crystal  symmetry  system  theory  remark  result  measured
Fe3Co7Pd2  Pmmm  neutral H interstitial, 36-atom cell, from the pure elements  hybrid DFT (HSE06)  doubtful: it includes the strain energy of another functional's geometry  E_f 0.09 eV  -
Pd6Ge2As  #189  (10-10) surface plane, 17.8 Å thick  rev-vdW-DF2  -  mean density of states in a window of roughly ±0.2 eV centred on EF 0.254 states/eV per atom  -
Ni2PdCo2  #166  (10-11) surface plane, 6.6 Å thick  r²SCAN+rVV10  -  mean density of states in a window of roughly ±0.2 eV centred on EF 1.035 states/eV per atom; spin polarization near EF -71.75 %; maximum site-projected spin moment 2.070 μ_B  -
Al5Y4La  #123  (110) surface plane, 10.2 Å thick  hybrid DFT (HSE06)  -  mean density of states in a window of roughly ±0.2 eV centred on EF 0.352 states/eV per atom  -
BaSrBiCl  Cm  -  hybrid DFT (HSE06)  -  mean atomic volume 38.9 Å³/atom  -
Cs5Br3I2  C2/m  neutral I interstitial, 30-atom cell  hybrid DFT (HSE06)  -  calculated widest band gap in the vicinity of the Fermi level 2.763 eV; calculated electronic gap between occupied and empty levels 1.581 eV; total spin moment per cell 1 μ_B; maximum site-projected spin moment 0.451 μ_B  -
MgIrO4  P21/c  -  DFT (r2SCAN)  -  mean density of states in a window of roughly ±0.4 eV centred on EF 0.640 states/eV per atom  -
hcp Ag  P63/mmc  -  hybrid DFT (HSE06)  -  mean atomic volume 17.8 Å³/atom  volume = 17.81 Å³/atom (diffraction)
Bi2In2CuAg  #22  neutral antisite bismuth on the silver sublattice, 36 atoms per supercell, pure elements as reference  DFT (r2SCAN)  -  E_f 0.93 eV  -
VNbTaN3  #156  substitutional carbon impurity at the nitrogen site (next to 3 Nb and 3 Ta), x_C = 8.33%  DFT (r2SCAN)  -  optical reflectivity at a wavelength of 589 nm 46.34 %; refractive index at 589 nm 4.382; absorption index k at 589 nm 1.923; refractive index at 193 nm 2.434; absorption index k at 193 nm 2.373  -
Fe12NbTa3  #229  -  OFR2  -  mean density of states in a window of roughly ±0.4 eV centred on EF 0.968 states/eV per atom; spin polarization near EF -31.96 %; maximum site-projected spin moment 1.114 μ_B  -
In6P2As3Sb  P3m1  neutral In vacancy (site 2 of 6), 36-atom cell  hybrid DFT (HSE06)  -  mean density of states in a window of roughly ±0.4 eV centred on EF 0.444 states/eV per atom  -
ScAsO4  #14  -  DFT (r2SCAN)  -  mean As–neighbor distance (6 nearest neighbors) 1.852 Å  -
Sn7Ge4Si3  Cm  Al substituting for Ge (next to 3 Ge and 1 Sn), 1 in 12  r²SCAN+D3(BJ)-ATM  -  mean density of states in a window of roughly ±0.4 eV centred on EF 0.108 states/eV per atom  -
Pd2Ca6Ge  #189  -  DFT (r2SCAN)  -  ΔHf -0.53 eV per atom  -
Cr23C6  #225  substitutional beryllium impurity at the chromium site (12-fold site), 1 of 23 replaced  DFT (r2SCAN)  -  mean density of states in a window of roughly ±0.4 eV centred on EF 0.762 states/eV per atom  -
In4Sb3Se  #121  -  DFT (r2SCAN)  -  unit-cell edge length a 6.570 Å; cell length c 13.01 Å  -
PuPd2Si2  I4/mmm  (100) surface, 4.0 Å film  DFT (r2SCAN)  not the ground state  net magnetic moment μ 1.06 Bohr magnetons per atom  -
OsSbTe  #14  (010) surface plane, 9.8 Å thick  HSE03  -  E_vac − EF 4.59 eV  -
Sr3Zn3SiGe2  R32  -  hybrid DFT (HSE06)  -  bulk modulus B 49 GPa  -
AlGaIn2P4  #7  neutral phosphorus vacancy (next to 1 Ga and 3 In), 32 atoms per supercell, pure elements as reference  mBEEF  doubtful: it includes the strain energy of another functional's geometry  E_f 2.48 eV  -
GeC7  #8  -  AM05  doubtful: it includes the strain energy of another functional's geometry  ΔE_mix vs. P63/mmc Ge and P63/mmc C 656.1 meV per atom  -
Al8Ir2Ge  #12  substitutional tin impurity at the aluminum site (15-fold site), x_Sn = 12.5%  hybrid DFT (HSE06)  -  mean density of states in a window of roughly ±0.4 eV centred on EF 0.157 states/eV per atom  -
zinc-blende InSb  F-43m  -  vdW-DF-C09  -  calculated electronic gap between occupied and empty levels 0.000 eV  -
NiAgCu2In2  P3m1  (11-20) surface, 6.6 Å film  HISS  doubtful: it includes the strain energy of another functional's geometry  specific surface energy 1.16 J m-2  -
Hf6CO2  P-31m  -  hybrid DFT (HSE06)  -  calculated bandgap 0.00 eV  -
CrN  #87  substitutional tungsten impurity at the chromium site, 1 of 12 replaced  hybrid DFT (HSE06)  doubtful: the cells may differ in a second way, such as a distortion that only some of them made, so their differences needn't come from the stated change  energy of substitution -0.41 eV  -
Fe2Ni  Cmcm  -  DFT-PBEsol  -  mean atomic volume 10.9 Å³/atom  -
La5Ir2  C2/c  (001) surface, 10.9 Å film  optB88-vdW  doubtful: it includes the strain energy of another functional's geometry  specific surface energy 1.23 J m-2  -
AlW4Se8  #216  (001) surface plane, 10.1 Å thick  hybrid DFT (HSE06)  doubtful: it includes the strain energy of another functional's geometry  specific surface energy 0.29 J m-2  -
Ni9Zr2Y  #166  -  SevenNet-l3i5 (machine-learned potential)  -  elastic constant C44 51.34 GPa; Poisson's ratio (Hill) 0.352; longitudinal sound velocity vl (polycrystalline) 5.506 km s⁻¹; vt (polycrystal) 2.629 km s⁻¹; Debye temperature from elastic constants 367.3 K  -
MoW2Ta3  #156  -  EAM (force field)  -  elastic constant C44 93.37 GPa; Poisson's ratio (Hill) 0.316; longitudinal sound velocity vl (polycrystalline) 4.729 km s⁻¹; vt (polycrystal) 2.453 km s⁻¹; Debye temperature from elastic constants 319.4 K  -